At the PET-MAD-S 1.6 (machine-learned potential) level, CsIF (space group I4/mmm) (remark: without LO-TO splitting) shows a highest Γ-point phonon frequency of 258 cm-1.
According to rVV10, COSe (space group R3m) (+3% biaxial strain in the (10-10) plane) has an average volume per atom of 23.2 Å³ per atom.
According to PBEsol+D3, a free-standing 2D crystal of Sn₃S₄Se₂ (biaxially strained in plane by +3%) has an ionization energy of 6.38 eV.
At the DFT-r2SCAN level, Ba₂SnIn (space group Cm) (ε = -4.5% along [100], all other strain components zero) shows a DOS within ~0.2 eV of E_F of 0.673 states/eV per atom, a mean Fermi speed of 3.625 10⁵ m/s, a strain energy per atom of 13.65 meV/atom and an applied uniaxial stress (σ > 0 for tension) of -2.002 GPa.
At the DFT (LDA) level, Rb3NiO2 (space group P42/mnm) (no spin) shows a DOS within ~0.4 eV of E_F of 0.964 states/eV per atom.
According to PET-OMat-S (machine-learned potential), Au₈Cd₃ (space group C2/m) has a polycrystalline shear modulus in the Voigt-Reuss-Hill approximation of 17.37 GPa, a Hill-averaged Young's modulus of 49.52 GPa, a VRH Poisson's ratio of 0.425, a longitudinal sound velocity v_l (polycrystalline) of 2.935 km s⁻¹, a v_t (polycrystal) of 1.059 km s⁻¹ and a Debye characteristic temperature from elastic data of 135.1 K.
According to DFT-HSE06, Nb5WCo4 (space group P4/mmm) (+0.75% uniaxial strain along [001]) has a theoretical E_g of 0.00 eV.
According to BEEF-vdW, Ru₃Al₂Co₇ (space group P3m1) has a theoretical E_g of 0.00 eV.
In the lab, unstrained Sc2Se3 (Fddd) shows a band gap of 2.13 eV. According to DFT-HSE06, Sc₂Se₃ (space group Fddd) (uniaxial [001] strain of +1.5%) has a theoretical E_g of 1.45 eV.
In experiments on CaO (Fm-3m), the bulk modulus is 111 GPa (halite, static compression). At the optPBE-vdW level, lime (CaO) shows a B_0 of 108 GPa.
At the DFT-PBEsol level, Rb₂SCl₄Br₂ (space group I4/mmm) shows a B_0 of 14 GPa.
At the DFT-r2SCAN level, ScInTeS₅ (space group P1) (at the lattice parameters of InGaTeS₅) shows a reciprocal of the direction-averaged inverse hole effective mass of 1.831 mₑ.
According to DFT-r2SCAN, CaNiSi₂ (space group Cmcm) has an average volume per atom of 16.7 Å³ per atom.
According to DFT-HSE06, Re₃Si (space group Fm3̄m) has a DOS within ~0.2 eV of E_F of 0.487 states/eV per atom, a mean Fermi speed of 4.624 10⁵ m/s, a polycrystalline shear modulus in the Voigt-Reuss-Hill approximation of 66.47 GPa, a Hill-averaged Young's modulus of 187.6 GPa, a c11 of 444.7 GPa and a c12 of 304.6 GPa.
At the DFT-HSE06 level, LuAlSi₂ (space group P3̄m1) shows a theoretical E_g of 0.00 eV.
According to DFT-HSE06, SrPbO3 (space group R-3c) (on the lattice of SrTiO3) has an average distance from each atom to its closest neighbor of 2.059 Å and a mean distance between the lead site and the 6 closest atoms of 2.006 Å.
At the HSE03 level, InSiTe₃ (space group P3̄1m) ([112̄0]–[11̄00] shear strain: +3%) shows an energy at which optical absorption first reaches 10 per micrometre of 1.715 eV, a R(589 nm) of 35.88 %, a refractive index at 589 nm of 3.776, an extinction coefficient at 589 nm of 0.865, a refractive index at 193 nm of 1.570 and an extinction coefficient at 193 nm of 2.645.
At the DFT-r2SCAN level, Co3RhNi2 (space group P3m1) shows a DOS within ~0.2 eV of E_F of 0.969 states/eV per atom, a spin polarisation of the electronic states near the Fermi level of -69.77 % and a largest local spin magnetic moment μ_spin of 1.995 μB.
At the DFT (LDA) level, MnCoPd₂Ni₂ (space group P2/m) shows a DOS within ~0.2 eV of E_F of 1.341 states/eV per atom, a spin polarisation of the electronic states near the Fermi level of -15.50 % and a largest local spin magnetic moment μ_spin of 2.921 μB.
At the DFT-r2SCAN level, DySH (space group P6̄m2) shows an average volume per atom of 15.0 Å³ per atom.
At the optB88-vdW level, Ge3SnSeTe3 (space group R3m) shows a reciprocal of the direction-averaged inverse hole effective mass of 0.237 mₑ.
According to DFT-HSE06, C₂H₈CdN₂O₄Te₂ (space group P2₁/c) (under 8 GPa) has a theoretical E_g of 2.99 eV.
Experiment gives HgIn2Se4 (I-4) a band gap of 1.58 eV (experimental column of Table 2). At the HSE06@PBE level, defect chalcopyrite HgIn₂Se₄ shows a theoretical minimum direct energy gap of 1.297 eV.
At the DFT-PBEsol level, RbKTiCl₆ (space group I4̄) shows a B_0 of 14 GPa.